Computed values

When Sc3Al intermetallic (space group Pm-3m, cubic) is calculated with LDA, the volume per atom is 20.1 A^3/atom.

We ran PET-MAD-S 1.6+D3(BJ) (machine-learned potential) on Li2CaMgBr4Cl2 (space group P1, triclinic) and found that its volume per atom is 24.1 A^3/atom.

We ran HSE06 on Co3PtN (cobalt platinum nitride) (space group Pm-3m, cubic) and found that its volume per atom is 11.2 A^3/atom.

When Ag10InSn (space group C2/m) (+3% biaxial strain in the (001) plane) is calculated with PBEsol, the volume per atom is 17.7 A^3/atom.

We ran r²SCAN on TiCuAg intermetallic (space group P63/mmc, hexagonal) and found that its volume per atom is 14.9 A^3/atom.

When Mg4ZnSe2Te3 (space group R3m) is calculated with AM05+U, the volume per atom is 29.7 A^3/atom.

When Al5P3Sb2 (space group R3m, rhombohedral) is calculated with PET-OMAD-S (machine-learned potential), the volume per atom is 23.6 A^3/atom.

We ran r²SCAN on CsCdBi intermetallic (space group P4/nmm, tetragonal) and found that its volume per atom is 39.3 A^3/atom.

When N2IBrCl2 (space group P-1, triclinic) is calculated with rVV10, the volume per atom is 28.5 A^3/atom.

When Ge3C (space group P63mc) is calculated with PET-MAD-S 1.6 (machine-learned potential), the volume per atom is 17.0 A^3/atom.

When KLi2F3 (potassium lithium fluoride) (space group I4/mmm, tetragonal) is calculated with HSE06, the volume per atom is 11.7 A^3/atom.

We ran HSEsol+SOC on Cs2ZnF4 (cesium zinc fluoride) (space group I4/mmm, tetragonal) and found that its volume per atom is 18.3 A^3/atom.

When Cu2ZnGeTe4 (space group I-42m, tetragonal) (+1.5% uniaxial strain along [100]) is calculated with HISS, the volume per atom is 27.2 A^3/atom.

We ran AM05 on ZrNi6Al (space group P4/mmm) (at 8 GPa) and found that its volume per atom is 11.3 A^3/atom.

When Ba4N2FI (space group R-3m, rhombohedral) is calculated with r²SCAN-L, the volume per atom is 27.0 A^3/atom.

When Ca2ScSe3 (calcium scandium selenide) (space group C2/m, monoclinic) is calculated with PBEsol, the volume per atom is 22.9 A^3/atom.

We ran r²SCAN on Sr5S4Se (space group C2/m) and found that its volume per atom is 28.2 A^3/atom.

We ran LDA on Cr3Si-type V3Pt (+1.6% biaxial strain in the (001) plane) and found that its volume per atom is 13.4 A^3/atom. In experiments on unstrained V3Pt (Pm-3n), the volume is 13.95 Å³/atom (diffraction).

We ran r²SCAN on ScHfIrRh (space group F-43m) and found that its volume per atom is 17.0 A^3/atom.

When RuSi2 (space group I4/mcm) is calculated with TM, the volume per atom is 13.8 A^3/atom.

We ran HSE06 on LiZn2ScSe4 (lithium zinc scandium selenide) (space group I-42m, tetragonal) and found that its volume per atom is 24.6 A^3/atom.

We ran HSE06 on AlBF4 (space group I-42m, tetragonal) (remark: doubtful: two programs disagree under PBEsol) and found that its volume per atom is 16.4 A^3/atom.

We ran N12 on RbTl2TaO4 (space group Cm) and found that its volume per atom is 22.7 A^3/atom.

We ran r²SCAN+D3(BJ) on GaAlO3 (gallium aluminum oxide) (space group R3m, rhombohedral) and found that its volume per atom is 10.0 A^3/atom.

We ran r²SCAN+D4 on CdMgS2 (cadmium magnesium sulfide) (space group P4/mmm, tetragonal) and found that its volume per atom is 18.9 A^3/atom.

We ran LDA on MgYAgAu (space group I4/mmm) and found that its volume per atom is 19.3 A^3/atom.

When Ag2LaZn3 intermetallic (space group P6/mmm, hexagonal) is calculated with r²SCAN, the volume per atom is 19.2 A^3/atom.

When Ta4Nb4NiPd3 intermetallic (space group I4mm, tetragonal) (at 1.5 GPa) is calculated with r²SCAN+SOC, the volume per atom is 16.4 A^3/atom.

When Td-WSe2 (space group Pmn21) is calculated with optB88-vdW, the volume per atom is 21.9 A^3/atom. In the lab, WSe2 (P63/mmc) shows a volume of 20.26 Å³/atom (diffraction).

We ran PET-OMat-S (machine-learned potential) on NaAlAsH (space group P63mc) and found that its volume per atom is 19.2 A^3/atom.

We ran r²SCAN+SOC on LaCuAl2Ga intermetallic (space group I4mm, tetragonal) and found that its volume per atom is 19.3 A^3/atom.

When ScZrSnC (scandium zirconium tin carbide) (space group P63mc, hexagonal) is calculated with HSE06, the volume per atom is 18.0 A^3/atom.